Computed values

[OFR2] Ruddlesden-Popper Ba2ZrO4 [I4/mmm], +3% uniaxial strain along [001]: cell volume per atom = 16.9 A^3/atom [expt.: unstrained Ba2ZrO4 (I4/mmm): volume = 17.16 Å³/atom (diffraction)]
[DFT-r2SCAN] ordered PdSe0.875S0.125 [P1], external pressure of 1.5 GPa: cell volume per atom = 19.4 A^3/atom
[PET-OMat-S+D3(BJ) (machine-learned potential)] Au4InGaAl2S8 [Amm2]: cell volume per atom = 21.3 A^3/atom
[DFT-HSE06] Al6Rh5Ru [Cmmm]: cell volume per atom = 13.0 A^3/atom
[SevenNet-l3i5 (machine-learned potential)] AsPdRh [P4/nmm]: cell volume per atom = 15.8 A^3/atom
[GAM] Al2FeMn4O [P-3m1] (remark: doubtful): cell volume per atom = 14.0 A^3/atom
[rVV10] C6H5NO2 [P-1]: cell volume per atom = 9.3 A^3/atom [expt.: volume = 9.91 Å³/atom (295 K, diffraction)]
[DFT-PBEsol] F6In2Ti [P-3m1]: cell volume per atom = 15.8 A^3/atom
[MACE-MPA-0 (machine-learned potential)] Ca2MgHgBi4 [I-4m2]: cell volume per atom = 30.1 A^3/atom
[DFT-HSE06] AgAlCo2 [P4/mmm] (remark: doubtful: it relaxed to a cell whose proportions differ from the given one's by over 8%): cell volume per atom = 13.8 A^3/atom
[DFT-PBEsol] NTa [P63mc]: cell volume per atom = 12.8 A^3/atom [expt.: NTa (P6/mmm): volume = 11.28 Å³/atom (diffraction)]
[EAM (force field)] CoFe2Ni [P-6m2]: cell volume per atom = 11.3 A^3/atom
[r2SCAN+D3(BJ)] C7H3ClN2O2 [P-1], +1.6% [010] uniaxial strain: cell volume per atom = 12.2 A^3/atom [expt.: unstrained C7H3ClN2O2 (P-1): volume = 12.91 Å³/atom (294 K, diffraction)]
[PET-MAD-S 1.6 (machine-learned potential)] BaRb2S4Zn2 [P-1], ordering with P-1 symmetry, 25% of pairs unlike: cell volume per atom = 29.2 A^3/atom
[rVV10] Cl2Ti [Fmm2], +1% isotropic strain within the (010) plane: cell volume per atom = 20.0 A^3/atom
[DFT-PBEsol] AuInZr [F-43m]: cell volume per atom = 22.0 A^3/atom
[DFT-PBEsol] TiNb4 [C2/m], -1.6% uniaxial strain along [100]: cell volume per atom = 17.2 A^3/atom
[DFT-r2SCAN] Mg3La2LuN3O3 [C2/m]: cell volume per atom = 14.3 A^3/atom
[DFT-PBEsol] IrO3 [R-3c], -2% biaxial strain in the (11-20) plane: cell volume per atom = 10.3 A^3/atom
[DFT-r2SCAN] Co2Fe4MnPd [I4/mmm]: cell volume per atom = 12.3 A^3/atom
[PET-OMat-S (machine-learned potential)] LuScTe2 [P-3m1]: cell volume per atom = 26.6 A^3/atom
[DFT-r2SCAN] B20 CrGe [P213], external pressure of 9 GPa (remark: doubtful): cell volume per atom = 13.1 A^3/atom
[DFT-HSE06] As4CaCo4La [P4/mmm]: cell volume per atom = 16.6 A^3/atom
[DFT-PBEsol] ordered Al0.75Ga0.25N [P3m1]: cell volume per atom = 10.7 A^3/atom